Calculated properties

When antiperovskite Li3OF (Pm-3m) is calculated with GW (G₀W₀@PBE), the calculated band gap is 7.8 eV.
When Ba$_{4}$HfZrTi$_{2}$O$_{12}$ (I4/mmm, tetragonal) (+0.5% biaxial strain in the (001) plane) is calculated with PBEsol, the calculated band gap is 2.2 eV.
When Ti$_{2}$YScO$_{6}$ (P3m1, trigonal) is calculated with vdW-DF, the calculated band gap is 0.0 eV.
When Ni5Zn4Ga (P4/m) (-1.2% uniaxial strain along [001]) is calculated with PBE, the calculated band gap is 0.0 eV.
When ilmenite sodium bismuthate (R$\bar{3}$, rhombohedral) (at 4.5 GPa) is calculated with PBE (remark: doubtful), the calculated band gap is 1.2 eV. When NaBiO3 (R-3) at ambient pressure is measured, the band gap is 2.6 eV.
We ran HSE06 on zincblende cadmium sulfide and found that its calculated band gap is 1.8 eV. In experiments on it, the band gap is 2.4 eV (sphalerite).
When GeSiN$_{2}$O (Cm, monoclinic) (-1% biaxial strain in the (001) plane) is calculated with HSE03, the calculated band gap is 5.0 eV.
We ran HSE03 on ordered W$_{0.25}$Mo$_{0.75}$S$_{2}$ (Cm, monoclinic) (+1% uniaxial strain along [001]) and found that its calculated band gap is 1.2 eV.
When yttrium niobate (P2$_{1}$/c, monoclinic) (+1.2% biaxial strain in the (001) plane) is calculated with r2SCAN, the calculated band gap is 2.6 eV. In the lab, unstrained YNbO4 (monoclinic fergusonite, C2/c) shows a band gap of 4.55 eV (powder, UV-vis diffuse reflectance).
When CdAs (Pbca, orthorhombic) (+1.6% biaxial strain in the (001) plane, other dimensions held) is calculated with HSE06@PBE (remark: doubtful: the step to a band edge, which was taken from another method's bands, may not hold here), the calculated band gap is 0.5 eV.
We ran HSE06@PBE on K$_{2}$Au$_{2}$Zr$_{2}$PN$_{3}$ (Fmm2, orthorhombic) (on the lattice of Rb2Au2Zr2PN3) and found that its calculated band gap is 1.0 eV.
We ran HSE06@PBE on LaYAl$_{2}$O$_{6}$ (I$\bar{4}$2m, tetragonal) (+1.6% uniaxial strain along [100]) and found that its calculated band gap is 5.5 eV.